First-principles data

When MgHgTe2 (No. 122) (temperature: 300) is calculated with r2SCAN+rVV10, the lattice thermal conductivity along c at 300 K by the Boltzmann equation in r2SCAN is 0.73 W/(m K).

We ran r²SCAN on Cd2BeTe3 (Cmc21) (temperature: 300) and found that its lattice thermal conductivity along c at 300 K by the Boltzmann equation in r2SCAN is 4.84 W/(m K).

We ran r²SCAN on Na3Zn2SbO6 (No. 12) (temperature: 300) and found that its lattice thermal conductivity along c at 300 K by the Boltzmann equation in r2SCAN is 4.24 W/(m K).

When MgZrN2 (P3m1) (temperature: 300) is calculated with r²SCAN, the lattice thermal conductivity along c at 300 K by the Boltzmann equation in r2SCAN is 17.72 W/(m K).

When Cd4TeS3 (No. 121) (temperature: 300) is calculated with r2SCAN+rVV10, the lattice thermal conductivity along c at 300 K by the Boltzmann equation in r2SCAN is 4.17 W/(m K).

When AgMg2GaS4 (No. 31) (temperature: 300) is calculated with r²SCAN, the lattice thermal conductivity along c at 300 K by the Boltzmann equation in r2SCAN is 2.80 W/(m K).

We ran r²SCAN on Mg2Ge2As3P (No. 5) and found that its lattice thermal conductivity along c at 300 K by the Boltzmann equation in r2SCAN is 13.56 W/(m K).

We ran r²SCAN on In3AlP4 (No. 121) (temperature: 300) and found that its lattice thermal conductivity along c at 300 K by the Boltzmann equation in r2SCAN is 33.77 W/(m K).

Experimentally, AlTaO4 (C2/m) has a thermal conductivity of 3.9 W/(m K) (polycrystal, 94.5% dense, 298 K, laser flash with DSC heat capacity). We ran r²SCAN on AlTaO4 (No. 12) (temperature: 300) and found that its lattice thermal conductivity along c at 300 K by the Boltzmann equation in r2SCAN is 14.83 W/(m K).

When ZnInAsTe (No. 31) (temperature: 300) is calculated with r2SCAN+rVV10, the lattice thermal conductivity along c at 300 K by the Boltzmann equation in r2SCAN is 10.92 W/(m K).

When Zn2SnGeN4 (No. 82) (temperature: 300) is calculated with r²SCAN, the lattice thermal conductivity along c at 300 K by the Boltzmann equation in r2SCAN is 47.70 W/(m K).

We ran r²SCAN on pyrochlore La2Sn2O7 (temperature: 300) and found that its lattice thermal conductivity along c at 300 K by the Boltzmann equation in r2SCAN is 7.46 W/(m K).

We ran r²SCAN on Er2Pt2O7 (Fd-3m) (temperature: 300) and found that its lattice thermal conductivity along c at 300 K by the Boltzmann equation in r2SCAN is 17.08 W/(m K).

We ran r²SCAN on ScAlCO (R-3m) (temperature: 300) and found that its lattice thermal conductivity along c at 300 K by the Boltzmann equation in r2SCAN is 16.21 W/(m K) and its rise in the lattice thermal conductivity in r2SCAN at 300 K with one isotope of each element is 0.1 %.

We ran r2SCAN+rVV10 on LaInS3 (No. 62) (temperature: 300) and found that its lattice thermal conductivity along c at 300 K by the Boltzmann equation in r2SCAN is 2.00 W/(m K).